Crystal  Space group  Case  measured  Method  Work function [eV]
Cd2PtBa  Cmcm, orthorhombic  (112) surface plane  -  PBE  3.00
Mo2N  I4_1/amd, tetragonal  (105) surface plane  Mo2N (phase not stated): work function 5.33 eV  r²SCAN  3.83
Sn2Ir2La  P4/nmm, tetragonal  (100) surface plane  -  PBE  3.97
CsLa3SbTe  I4/mmm  (001) surface  -  PBE  2.15
face-centered cubic Cu  -  (311) surface plane  work function 4.42 eV ((311) face)  PBE  4.46
Cu2LuLa  Fm-3m, cubic  (110) surface plane  -  r²SCAN  2.97
Al2Ir2Sr  P4/nmm, tetragonal  (103) surface plane  -  r²SCAN  3.80
HgNiPrH2  P6_3/mmc, hexagonal  (10-12) surface plane, alternative termination, non-spin-polarized  -  r²SCAN  3.47
ScAu2Ga  Fm-3m  (100) surface  -  r2SCAN+rVV10  4.47
Ba3Rh4Pb4  I4/mmm  (001) surface  -  PBE  1.80
PtAc  Cmcm, orthorhombic  (130) surface plane  -  PBE  2.84
Al5SrKGe  P4/nmm, tetragonal  (001) surface plane  -  r2SCAN+rVV10  1.61